wurtzite cadmium selenide (space group P6$_3$mc, #186)
functional: SevenNet-l3i5+D3(BJ) (machine-learned potential)
elastic constant C44: 10.20 GPa
Poisson's ratio (Hill average): 0.389
longitudinal speed of sound in a polycrystal: 3.432 km/s
transverse speed of sound in a polycrystal: 1.461 km/s
elastic Debye temperature: 160.4 K
observed: C44 = 13.2 GPa, Poisson's ratio = 0.37, longitudinal speed of sound = 3.68 km/s (polycrystal, 295 K, ultrasonic pulse-echo), transverse speed of sound = 1.54 km/s (300 K), Debye temperature = 181 K

bcc molybdenum
functional: WC
elastic constant C44: 106.6 GPa
Poisson's ratio (Hill average): 0.304
longitudinal speed of sound in a polycrystal: 6.538 km/s
transverse speed of sound in a polycrystal: 3.470 km/s
elastic Debye temperature: 464.2 K
observed: C44 = 110 GPa (single crystal, 293 K, ultrasonic), Poisson's ratio = 0.32 (isotropic), longitudinal speed of sound = 6475 m/s (293 K), transverse speed of sound = 3.35 km/s (polycrystal, 295 K), Debye temperature = 377 K (b.c.c., 298 K)